DFT results

| crystal | symmetry | system | experiment | theory | result |
|---|---|---|---|---|---|
| Y2InGaAl2N6 | P1 | Ti substituting for Y (site 1 of 2), 25% Ti | - | DFT-PBE | unit cell dimension a 5.316 Å; unit-cell edge length b 5.950 Å; length of lattice vector c 5.965 Å; average distance from the dopant site to its 4 nearest neighbors 1.959 Å; change in average atomic volume -2.254 % |
| SiO₂ | Pna2₁, no. 33 | - | SiO2 (P42/mnm): optical gap = 8.75 eV (single crystal, 290 K, optical absorption threshold) | DFT (LDA) | calculated smallest direct gap 5.764 eV |